Computed values

Formula; Symmetry; System; Method; Result; expt.
Al2ZnO4 spinel; -; -1% biaxial strain in the (001) plane; HSE; calculated minimum direct energy gap 6.058 eV; -
Ir3CoSb4Te4; R3, rhombohedral; +2.4% biaxial strain in the (0001) plane; HSE; "calculated minimum direct energy gap 1.376 eV; total energy per atom referenced to zero strain 18.92 meV per atom; average of the two in-plane principal stresses (tension taken as positive) 5.593 GPa"; -
Mg4SSe3; Pm-3m, cubic; -1% uniaxial strain along [001]; GGA-PBEsol; calculated minimum direct energy gap 1.875 eV; -
InGa3S6; R3, rhombohedral; -; WC; calculated minimum direct energy gap 0.580 eV; -
Ge3Se4O2; P1; +2.4% biaxial strain in the (010) plane; r²SCAN; calculated minimum direct energy gap 1.693 eV; -
Cd2Mg4SOTe4; C2; -; HSE; calculated minimum direct energy gap 1.802 eV; -
HgTe; P3221; +2% biaxial strain in the (11-20) plane, other dimensions held; HSE; "calculated minimum direct energy gap 1.675 eV; total energy per atom referenced to zero strain 1.421 meV per atom; average of the two in-plane principal stresses (tension taken as positive) 0.366 GPa"; unstrained HgTe (F-43m): band gap 0.0 eV (300 K)
TiGeO4; C2/m; -; HSE; calculated minimum direct energy gap 4.901 eV; -
Zn2Mg2S3Te; P3m1, trigonal; -; mBEEF; calculated minimum direct energy gap 1.020 eV; -
Al2GaPAs2; I-4m2, tetragonal; +2% uniaxial strain along [001], other dimensions held; SCAN; calculated minimum direct energy gap 1.705 eV; -
Pb2GeSSe2; Imm2, orthorhombic; -; HISS; "calculated minimum direct energy gap 0.930 eV; harmonic average of the effective mass of holes over crystal directions 0.163 mₑ"; -
ReAlPb; I4mm; -; r²SCAN; calculated minimum direct energy gap 0.643 eV; -
AlB2N3; Imm2, orthorhombic; -; HSE; calculated minimum direct energy gap 4.754 eV; -
ZrSrP2O8; C2/m, monoclinic; -; RS-DDH; calculated minimum direct energy gap 7.559 eV; -
TaCsO3; R-3, rhombohedral; -; GGA-PBEsol; calculated minimum direct energy gap 4.203 eV; -
SnSb2Te4; R-3m, rhombohedral; +2.4% biaxial strain in the (0001) plane, other dimensions held; HISS; calculated minimum direct energy gap 0.703 eV; -
Sn2Pb3SeTe4; R3m; -; HSE; calculated minimum direct energy gap 0.783 eV; -
KCsBr2; R-3m, rhombohedral; at 3 GPa; HSE; calculated minimum direct energy gap 5.854 eV; -
Mg3Zn3S2Te3Se; Cm; +1% uniaxial strain along [010]; HSE; calculated minimum direct energy gap 2.497 eV; -
Zn3Mg2S3Te2; R3m, rhombohedral; -; optB86b-vdW; calculated minimum direct energy gap 0.281 eV; -
In2CuAuO4; P-6m2, hexagonal; -; SCAN0; calculated minimum direct energy gap 3.617 eV; -
ZrGeO4; I-4m2, tetragonal; on the lattice of ZrSnO4; DD-RSH-CAM; calculated minimum direct energy gap 5.273 eV; -
wurtzite ZnTe; P63mc; +1.12% shear strain between [1-100] and [11-20]; r²SCAN; calculated minimum direct energy gap 1.808 eV; ZnTe (P63mc): band gap 2.3 eV (nanostructure, micro-photoluminescence of single nanowires at room temperature)
Al2GaN3; Imm2, orthorhombic; +0.75% uniaxial strain along [001]; HSE; calculated minimum direct energy gap 4.570 eV; Al2GaN3 (alloy, P63mc): band gap 4.87 eV (film, optical transmittance and reflectance)
CuAgZnGeS4; I-4; +1.12% shear strain between [110] and [001]; HSE; "calculated minimum direct energy gap 1.607 eV; total energy per atom referenced to zero strain 0.293 meV per atom; shear component of the stress tensor 0.409 GPa"; -
SbAlO2S; P4mm, tetragonal; -; GGA-PBEsol; calculated minimum direct energy gap 2.414 eV; -
IrRbSe2; R3m, rhombohedral; on the lattice of KIrSe2; revPBE0; calculated minimum direct energy gap 2.872 eV; -
BiCa2Br; R-3m, rhombohedral; +2% uniaxial strain along [0001]; r²SCAN+SOC; calculated minimum direct energy gap 0.537 eV; -
InGa3AlAs2Sb3; Cm; at 4.5 GPa; HSE; calculated minimum direct energy gap 1.274 eV; -
PbSi5; Imm2, orthorhombic; -; LAK; calculated minimum direct energy gap 0.698 eV; -
KNa4CuO2Se; P4/mmm; -; HSE; calculated minimum direct energy gap 2.960 eV; -
SnGe3Si6; I-4m2, tetragonal; -3% uniaxial strain along [110], other dimensions held; MGGAC; calculated minimum direct energy gap 0.843 eV; -